Measurements on unstrained SnZnCu2Se4 (I-42m) find a volume of 22.93 Å³/atom (diffraction). Within PET-OMat-S (machine-learned potential), kesterite SnZnCu₂Se₄ in I-4 (-0.5% biaxial strain in the (100) plane) is found to have a volume of 23.8 Å³ per atom.

V₂BaP₂ in I4/mmm was studied in PET-OMat-S (machine-learned potential) (remark: without LO-TO splitting), where its top optical phonon equals 370 cm⁻¹.

PbIn₂CaBr₆ in R3 (+3% uniaxial strain along [0001], other dimensions held) was studied in sX-LDA, where its computed band gap equals 3.44 eV.

Within PBEsol+SOC, Mg3Sc4Al in P4/mmm is found to have a density of states within about 0.2 eV of the Fermi level of 0.998 states/eV per atom.

Within PET-OMAD-S (machine-learned potential), Hf2TiPt9 in P-3m1 (-0.75% biaxial strain in the (0001) plane) is found to have an energy relative to the unstrained cell of 2.519 meV/atom and a mean in-plane stress, positive in tension of -3.583 GPa.

Measurements on MgCN2 (R-3m) find a formation enthalpy of -60.3 kcal/mol (298 K). MgCN₂ in R-3m was studied in hybrid DFT (HSE06) (remark: doubtful: it includes the strain energy of another functional's geometry), where its energy of formation equals -0.64 eV per atom.

AlNbTi₆C₄ in P-6m2 was studied in hybrid DFT (HSE06), where its energy of formation equals -0.82 eV per atom.

ZrLuN₂ in R-3m was studied in optB86b-vdW, where its density of states within about 0.2 eV of the Fermi level equals 0.239 states/eV per atom and its mean Fermi velocity equals 8.184 10⁵ m/s.

rhombohedral Al₄C₃ (+2% uniaxial strain along [11-20]) was studied in evGW0@r²SCAN, where its computed smallest direct gap equals 2.850 eV.

In experiments on unstrained SnMgN2 (alloy, Fm-3m), the band gap is 2.3 eV. SnMgN₂ in I-42d (-1% uniaxial strain along [100]) was studied in DSH, where its computed smallest direct gap equals 2.436 eV.

Within DFT (LDA), V₂ZnN₄ in Fd-3m is found to have a volume of 9.7 Å³ per atom.

Within MACE-MPA-0 (machine-learned potential), Rh₂CaC₂ in Fddd is found to have a volume of 13.7 Å³ per atom.

Ca3SiO5 in P-43m was studied in DFT-PBEsol, where its bulk modulus equals 109 GPa.

Ag₃CuBr₄ in P-43m was studied in PET-OMat-S (machine-learned potential), where its shear modulus (Hill average) equals 5.15 GPa, its Young's modulus (Hill average) equals 14.66 GPa, its highest zone-centre vibration of the computed cell equals 140.1 cm⁻¹, its energy of mixing from CuBr and AgBr in the F-43m structure equals 3.096 meV/atom, its Poisson's ratio (Hill average) equals 0.423 and its longitudinal speed of sound in a polycrystal equals 2.772 km/s.

Within hybrid DFT (HSE06), YZr2N3 in P-3m1 is found to have an energy of formation of -1.86 eV per atom.

Within SevenNet-0 (machine-learned potential), CaSrBa₂O₈ in Immm (remark: doubtful: the cell and its end members may not have kept one structure) is found to have an energy of mixing from BaSrO4 and BaCaO4 in the Cmmm structure of -6.165 meV/atom.